{"compound": "KMgH₃", "space_group": "Pm-3m, #221", "method": "DFT (PBEsol)", "volume [Å³ per atom]": 12.5, "expt.": "volume = 13.04 Å³/atom (diffraction)"}